First-principles data

- alpha-quartz SiO2, (0001) slab, 16.3 Å slab: DFT-PBEsol calculated VBM–CBM gap 3.81 eV; vs measured: bulk SiO2 (quartz, P3121): band gap = 9.0 eV (approximate)
- Sn2AsPCl2 in Pm: SCAN calculated VBM–CBM gap 1.75 eV
- HfZrO4, thin film exposing the (010) face, ~7 Å slab cut parallel to the {100} planes of the tetragonal parent structure: DFT-PBEsol calculated VBM–CBM gap 3.49 eV
- PdPt3Se8 in R-3: DFT-PBE calculated VBM–CBM gap 0.00 eV
- CoCuAl2 in P4/mmm, (110) surface, 8.1 Å film: DFT-PBEsol calculated VBM–CBM gap 0.00 eV
- Pb3SnO4 in Pmm2, sheet, 2 layers: DFT (LDA) calculated VBM–CBM gap 1.35 eV
- InGa2Al2Sb5 in Cm: DFT (r2SCAN) calculated VBM–CBM gap 0.57 eV
- Si4Ge3Sn in Cm: DFT (r2SCAN) calculated VBM–CBM gap 0.00 eV
- BiVP2Br2 in Pm: HSEsol calculated VBM–CBM gap 0.00 eV
- Y3AlN4 in R-3m, (11-20) slab, 8.3 Å slab: HSEsol calculated VBM–CBM gap 1.40 eV
- Al4Sb3P in P-43m: hybrid DFT (HSE06) calculated VBM–CBM gap 1.57 eV
- MgZnSe2, thin film exposing the (11-20) face, thickness ≈ 10 Å: HSE06@PBE calculated VBM–CBM gap 3.27 eV
- CsI3 in Pnma: hybrid DFT (HSE06) calculated VBM–CBM gap 2.63 eV; vs measured: band gap = 1.79 eV (single crystal)
- WMoO6 in Imma: DFT-PBE calculated VBM–CBM gap 0.27 eV
- Ge4H, sheet: hybrid DFT (HSE06) calculated VBM–CBM gap 0.77 eV
- CaPbB4C4 in I422, (100) surface, 5.4 Å film: DFT-PBE calculated VBM–CBM gap 0.75 eV
- GaAlO3 in R-3, (10-11) slab, 8.1 Å slab: PBE+D3(BJ) calculated VBM–CBM gap 2.59 eV; vs measured: GaAlO3 (alloy, R-3c): band gap = 6.45 eV (film, XPS energy-loss onset)
- HfVO4 in P-421m, (100) slab, 9.3 Å slab: WC calculated VBM–CBM gap 0.00 eV
- Si3N4, thin film exposing the (0001) face, roughly 7 Å in thickness, outermost N sites occupied by P: DFT-PBEsol calculated VBM–CBM gap 1.45 eV
- wurtzite InN in P63mc, (11-20) surface, 5.3 Å film: DFT (LDA) calculated VBM–CBM gap 0.35 eV; vs measured: bulk InN (wurtzite, P63mc): band gap = 0.7 eV (298 K, approximate)
- CsTlClBr in P4mm, (110) slab, 6.9 Å slab: HSE06@PBE calculated VBM–CBM gap 4.46 eV
- Sn2Si2SO7 in Cm: DFT (r2SCAN) calculated VBM–CBM gap 1.55 eV
- orthorhombic GeS in Pnma, sheet, 2 layers: r2SCAN+rVV10 calculated VBM–CBM gap 1.68 eV; vs measured: GeS (Pnma): band gap = 1.6 eV (nanostructure, 60 layers, absorption edge)
- Fe2PtPd in Pmmm, (110) slab, 4.3 Å slab: DFT-PBEsol calculated VBM–CBM gap 0.00 eV